First-principles data

Compound, Symmetry, Case, Method, Remark, Calculated VBM–CBM gap [eV], expt.
TiPt2Al, "Fm-3m, no. 225", -, HSEsol, -, 0.00, -
Pb2CdS2Se, "Imm2, no. 44", under +0.75% shear between [001] and [100], DD-r2SCANH+SOC, -, 0.88, -
Sr2CdPBi, Cmc21, -, HSE, -, 0.84, -
Li4NpO5, "I4/m, no. 87", -, r²SCAN, -, 1.91, -
Sn9Ge3Si8, "C2, no. 5", uniaxial strain ∥ [001]: +1%, r²SCAN, doubtful: the gap is so narrow that the bands may be crossed or inverted, 0.05, -
BeZn3Se4, "I-42m, no. 121", -, LDA, -, 1.88, -
CsAgCdTe2, "I-4m2, no. 119", -, RS-DDH, -, 1.82, -
Ba2Sr2Se3Te, "I4/mmm, no. 139", at 6 GPa, B1WC, -, 2.33, -
C4H12I4N2, "P-1, no. 2", at 1.5 GPa, DD-r2SCANH, -, 3.42, -
AcCd2BiO6, "R3, no. 146", "R3 ordering, 62% unlike pairs", GGA-PBEsol, -, 0.56, -
GaBr2, C2/m, at 1.5 GPa, evGW0@PBEsol, -, 4.26, -
Pb3SnS2Se2, "Pmm2, no. 25", uniaxial strain ∥ [100]: +1%, vdW-DF-C09, doubtful: the gap is so narrow that the bands may be crossed or inverted, 0.07, -
CrGaB2O6, R-3, -, HSE, -, 5.11, -
SrSnO3, "Imma, no. 74", at 10 GPa, LC-ωPBE, -, 9.78, "SrSnO3 (orthorhombic perovskite, Pnma) at ambient pressure: band gap 4.27 eV (indirect)"
PbVO3, P21/m, no spin, optB88-vdW, -, 0.00, -
GeSnC, P-3m1, -, r2SCAN+rVV10, -, 0.00, -
NaP3O8, "C2/m, no. 12", uniaxial strain ∥ [001]: -1%, HSE, -, 6.81, -
Cs4Pd2Te3Se, C2/m, Cm order with 0% unlike pairs, HSE, -, 1.79, -
HfCuGa2, Cmcm, -, r2SCAN+D3(BJ), -, 0.00, -
FeCu4CoAl6, "Amm2, no. 38", -, GGA-PBEsol, -, 0.00, -
SnO, "Pmn2_1, no. 31", -1.5% (100) biaxial strain, HSE06+D3(BJ), -, 1.71, unstrained SnO (P4/nmm): band gap 0.7 eV
Na6Si2O7, "P2/c, no. 13", -, HSE, -, 5.02, -
Hf3Fe2Ni, "I4/mmm, no. 139", -, HSE, -, 0.00, -
PdAu5Ga2Bi2, "P3m1, no. 156", -, r²SCAN, -, 0.00, -
LiCa2AgCl6, R3, at 2 GPa, HSEsol, -, 5.21, -
Hg2Pb3S4Se, "I-4m2, no. 119", -, LAK, -, 1.12, -
La2HfN2S2, "I4/mmm, no. 139", -, TASK, -, 1.64, -
ZrSn2PtSe8, P2/m, at 1 GPa, HSE06+D3, -, 0.80, -
CoNi, "Pnma, no. 62", -, OFR2, -, 0.00, -
PbCd6S3Se4, "R3m, no. 160", -, HSE, -, 0.55, -
sphalerite ZnTe, -, under +1.12% shear between [110] and [001], HSE, -, 2.11, "unstrained ZnTe (sphalerite, F-43m): band gap 2.25 eV (at Γ)"
Mg5PdIn2, "I4/mmm, no. 139", -, mBEEF, -, 0.00, -